Simulation summary

Crystal & Symmetry & Functional & ΔE$_f$ [eV atom⁻¹] & measured \\
\hline
orthorhombic PtSi & Pnma & r²SCAN & -0.7 & formation enthalpy -120 kJ/mol (298.15 K) \\